SevenNet-0 (machine-learned potential) gives tetragonal palladium copper antimonide (Pd5Cu2Sb) (#139) (remark: doubtful: it relaxed to a cell whose proportions differ from the given one's by over 8%) a bulk modulus of 162 GPa.

DFT (PBEsol) gives tetragonal Hf3Nb2C3N2 (#139) a bulk modulus of 284 GPa.

DFT (PBEsol) predicts that triclinic ordered Ta0.5Nb0.5As0.75P1.25 (#1) has a bulk modulus of 159 GPa.

DFT (r2SCAN) gives monoclinic ordered Cs0.5K0.5IO3 (#6) a bulk modulus of 25 GPa.

SevenNet-l3i5 (machine-learned potential) gives orthorhombic Co4InSn4Pb3 intermetallic (#38) a bulk modulus of 84 GPa.

DFT (PBEsol) predicts that cubic titanium indium gallium selenide (Ti6InGaSe) (#216) has a bulk modulus of 111 GPa.

When Cu2ZnSnS4 (ordered kesterite, I-4) is measured, the bulk modulus is 74 GPa (300 K, high-pressure powder XRD). MACE-MPA-0 (machine-learned potential) gives tetragonal Cu2ZnSnS4 (CZTS) (#121) a bulk modulus of 66 GPa.

PET-OMat-S (machine-learned potential) predicts that tetragonal MoCuAl2 intermetallic (#123) has a bulk modulus of 146 GPa.

PET-MAD-S 1.6 (machine-learned potential) predicts that orthorhombic Ta5Pd intermetallic (#65) has a bulk modulus of 173 GPa.

DFT (PBEsol) gives Ti4Pd4Zn (I4/mmm) a bulk modulus of 165 GPa.

EAM (force field) gives tetragonal Fe2PtPd intermetallic (#123) a bulk modulus of 191 GPa.

DFT (PBEsol) predicts that ScHf2N3 (P-3m1) has a bulk modulus of 257 GPa.